Computed values

crystal; space group; case; observed; theory; E_vac − E_VBM [eV]
stannite-type Cu2HgSnSe4; -; (001) facet; -; r2SCAN+rVV10; 5.03
zinc-blende CdTe; F-43m; (110) facet; ionisation energy 5.8 eV ((110) face); r2SCAN; 5.52